According to r2SCAN, rhombohedral Cd₂Zn₃S₂Te₃ (space group R3m) (-2% biaxial strain parallel to (0001)) has a mean atomic volume of 26.6 Å³/atom. According to PBEsol, trigonal V₆CO₂ (space group P3̄1m) has a mean atomic volume of 10.4 Å³/atom. At the r2SCAN level, rhombohedral IrSn (space group R3̄m) shows a mean atomic volume of 17.9 Å³/atom. Experimentally, IrSn (P63/mmc) has a volume of 19.05 Å³/atom (diffraction). At the r2SCAN level, monoclinic Mg₃Y₄Co₂ (space group P2/m) (+1.5% [100] uniaxial strain) shows a mean atomic volume of 24.0 Å³/atom. According to rev-vdW-DF2, Pt2S2SeTe (space group P21/m) (at 1 GPa) has a mean atomic volume of 20.2 Å³/atom. At the r2SCAN level, BaZn2As2 (space group P-3m1) (-2% biaxial strain in the (0001) plane) shows a mean atomic volume of 23.4 Å³/atom. When unstrained BaZn2As2 (Pnma) is measured, the volume is 23.19 Å³/atom (diffraction). According to r2SCAN, orthorhombic CdHg₃MgSe₅ (space group Imm2) has a mean atomic volume of 28.8 Å³/atom. At the r2SCAN level, rhombohedral MnCr₂SiSe₆ (space group R3) (-1% biaxial strain parallel to (0001)) shows a mean atomic volume of 20.3 Å³/atom.